{"formula": "hexagonal AlBN2", "sg": "P-6m2", "case": "at 2 GPa", "xc": "MACE-MPA-0+D3(BJ) (machine-learned potential)", "volume [Å³/atom]": 11.0}
{"formula": "Pt3S5Se", "case": "two-dimensional structure, +1.5% biaxial strain in its plane", "xc": "HSE06@PBE", "remark": "doubtful", "electron affinity [eV]": 4.52}
{"formula": "tetragonal Ca2O6RuTi", "sg": "I4/m", "case": "on the lattice of Sr2TiRuO6", "xc": "HSE06 hybrid DFT", "largest spin moment on one atom [μB]": 1.199}
{"formula": "layered LiCoO2", "sg": "R-3m", "xc": "DFT (PBEsol)", "hole mass (harmonic mean over directions) [m_e]": 4.128}
{"formula": "LuH3O3", "sg": "P63", "case": "-1.5% biaxial strain in the (11-20) plane", "xc": "DFT (PBE)", "mean electron mass [m_e]": 0.46}
{"formula": "Na2Si2O5", "sg": "Ccc2", "xc": "GLLB-SC", "remark": "doubtful", "hole mass (harmonic mean over directions) [m_e]": 4.670}
{"formula": "orthorhombic MgMnO4Pt", "sg": "Imma", "case": "spins alternating (110) planes", "xc": "DFT (PBEsol)", "density of states within about 0.4 eV of the Fermi level [states/eV per atom]": 0.211, "largest spin moment on one atom [μB]": 2.714, "energy relative to the ferromagnetic start [meV per Mn atom]": -444.4}
{"formula": "t-zirconia", "case": "-0.5% uniaxial strain along [001]", "experiment": "unstrained ZrO2 (P42/nmc): volume 11.16 Å³/atom (diffraction)", "xc": "PET-MAD-S 1.6 (machine-learned potential)", "volume [Å³/atom]": 11.3}